Computed values

We ran LDA on Co2IrPd2Si5 (space group No. 99) (remark: doubtful: it includes the strain energy of another functional's geometry) and found that its enthalpy of formation is -0.44 eV per atom.
We ran PBEsol on Y3TaO7 (space group No. 63) (at 4 GPa) (remark: doubtful) and found that its electron effective mass is 0.93 m₀.
When half-Heusler YNiBi (+3% biaxial strain in the (001) plane, other dimensions held) is calculated with PET-OMAD-S (machine-learned potential) (remark: without LO-TO splitting), the highest optical phonon frequency at Γ is 173 1/cm.
We ran PBEsol on ordered CdS0.8Se0.2 (space group No. 8) and found that its electron effective mass is 0.10 m₀.
When Sr2HfGeO6 (space group No. 225) is calculated with PBE, the isotropic Poisson ratio (VRH) is 0.249, the longitudinal sound speed in the polycrystalline material is 6.709 km s⁻¹, the speed of sound (shear waves, polycrystal) is 3.877 km s⁻¹ and the elastic Debye temperature θ_D is 548.6 K.
When ordered W0.5Mo0.5N (space group No. 156) is calculated with PET-OMat-S (machine-learned potential), the enthalpy of formation is -0.39 eV per atom.
We ran WC on a sheet of NbS2 (on the lattice of NbSe2) and found that its electron work function is 6.24 eV.
When Pb2ZrTiO6 (space group P4/mmm) is calculated with SevenNet-0+D3(BJ) (machine-learned potential), the frequency of the lowest Γ-point optical mode (negative values denote imaginary frequencies) is -212.0 1/cm.
We ran Stillinger-Weber (force field) on CdZnTe2 (space group I-42d) and found that its volume per atom is 31.1 Å^3/atom.
When tantalum pentoxide (space group No. 65) is calculated with r²SCAN (remark: doubtful: it includes the strain energy of another functional's geometry), the energy relative to the Pmm2 phase is -28.31 meV atom⁻¹.
When a two-dimensional (2D) nanosheet of zirconium disulfide (+4.8% uniaxial strain in its plane, at right angles to a shortest lattice vector) is calculated with PBEsol, the average nearest-neighbor distance is 2.552 Å, the vertical height h between the lowest and highest atoms is 2.827 Å, the shortest center-to-vertex distance in the S coordination polyhedron is 2.552 Å, the maximum distance from S to its first-shell neighbors is 2.594 Å and the lateral strain ε_lat (in-plane) is -0.738 %.
When AuBiAsBr (space group R3m) (-0.8% uniaxial strain along [1-100]) is calculated with PBE+D3(BJ), the near-Fermi-level density of states (DOS, window half-width ≈ 0.2 eV) is 0.141 states/eV per atom, the strain energy is 0.257 meV atom⁻¹ and the uniaxial stress σ (positive in tension) is -0.312 GPa.
When TiNb3Co4 (space group No. 123) (+2% biaxial strain in the (001) plane) is calculated with PBE, the near-Fermi-level density of states (DOS, window half-width ≈ 0.2 eV) is 1.074 states/eV per atom, the degree of spin polarisation around E_F is 21.00 %, the max. atomic spin moment m_s is 1.275 Bohr magnetons, the strain energy is 8.217 meV atom⁻¹ and the average in-plane stress (tensile positive) is 4.006 GPa.
We ran revTPSS on YInN2 (space group R-3m) and found that its configurational energy (P-3m1 ordering taken as zero) is -11.26 meV atom⁻¹.
When In2GaAlN4 (space group No. 156) (+1.2% uniaxial strain along [0001]) is calculated with PBEsol, the volume per atom is 13.2 Å^3/atom.
When Ga3Al3As5Sb (space group Cm) (-1% biaxial strain in the (001) plane) is calculated with HSE06@PBE, the computed band gap is 1.31 eV.
We ran HSE06@PBE on cubic cesium lead fluoride (space group No. 221) (+1.5% biaxial strain in the (001) plane) and found that its computed lowest direct band-gap energy E_dir is 4.043 eV.
When Sc3AlGaN5 (space group No. 44) (+2.25% biaxial strain in the (010) plane, other dimensions held) is calculated with PBE, the strain energy is 15.65 meV atom⁻¹ and the average in-plane stress (tensile positive) is 9.872 GPa.
When ordered Ta0.5Nb0.5O2 (space group No. 14) (-0.5% biaxial strain in the (010) plane) is calculated with MACE-MPA-0 (machine-learned potential), the volume per atom is 12.1 Å^3/atom.
When Cu2Cd5 (space group No. 194) (+0.75% uniaxial strain along [0001]) is calculated with SevenNet-l3i5 (machine-learned potential), the volume per atom is 19.0 Å^3/atom.
We ran LDA on lithium aluminate (space group No. 141) and found that its m_h* (harmonic average over directions) is 1.312 m₀.
When alpha-silicon nitride (-1% biaxial strain in the (0001) plane) is calculated with PBE, the computed lowest direct band-gap energy E_dir is 4.910 eV. As measured, unstrained Si3N4 (P31c) has an optical gap of 5.6 eV (powder, diffuse reflectance edge).
We ran r²SCAN on Hf2SnGeO8 (space group No. 65) (+1.5% biaxial strain in the (010) plane, other dimensions held) and found that its electron effective mass is 0.34 m₀.
When MgZn2SeTe2 (space group No. 8) is calculated with MACE-MPA-0 (machine-learned potential), the Voigt–Reuss–Hill shear modulus is 18.12 GPa, the Young's modulus (Voigt–Reuss–Hill average) is 47.60 GPa, the isotropic Poisson ratio (VRH) is 0.314, the longitudinal sound speed in the polycrystalline material is 3.790 km s⁻¹, the speed of sound (shear waves, polycrystal) is 1.975 km s⁻¹ and the elastic Debye temperature θ_D is 213.8 K.
When KAgO (space group I4/mmm) is calculated with PBE, the electron effective mass is 0.59 m₀.
We ran PBEsol on LaAgO3 (space group Pm-3m) (at 5 GPa) and found that its volume per atom is 12.8 Å^3/atom.
When LaAlO3 (space group I4/mcm) is calculated with r²SCAN, the enthalpy of formation is -3.69 eV per atom. Measurements on La2Al2O6 (R-3c) find a formation enthalpy of -3588 kJ/mol (298 K).
We ran PBEsol on GeSc2SeTe3 (space group No. 44) (remark: doubtful: the gap is so narrow that the bands may be crossed or inverted) and found that its computed lowest direct band-gap energy E_dir is 0.124 eV.
When Pd4Au3Ag (space group C2/m) (+3% biaxial strain in the (100) plane) is calculated with PBE, the volume per atom is 16.9 Å^3/atom.
We ran MS2 on antiperovskite La3InN (space group Pm-3m) (+1.2% biaxial strain in the (001) plane) and found that its near-Fermi-level density of states (DOS, window half-width ≈ 0.2 eV) is 0.487 states/eV per atom.
We ran LAK on Sr3Hf2SnO9 (space group No. 123) and found that its m_h* (harmonic average over directions) is 1.357 m₀.
We ran PBEsol on SrMg2N2 (space group No. 99) (-0.5% uniaxial strain along [100]) and found that its total (electronic + ionic) dielectric constant is 22.7.